C14H10N4O4 (P-1): calculated and measured properties

Volume
- calculated, rVV10: 10.16 Å³/atom
- calculated, PET-MAD-S 1.6+D3(BJ) (machine-learned potential): 10.29 Å³/atom
- calculated, r²SCAN+rVV10: 9.96 Å³/atom
- calculated, r²SCAN+D3(BJ)-ATM: 10.22 Å³/atom
- calculated, HSE06+D3: 10.52 Å³/atom
- calculated, r²SCAN+D3(BJ): 10.12 Å³/atom
- calculated, HSE06+D3(BJ): 10.55 Å³/atom
- experiment: 10.53 Å³/atom (298 K, diffraction)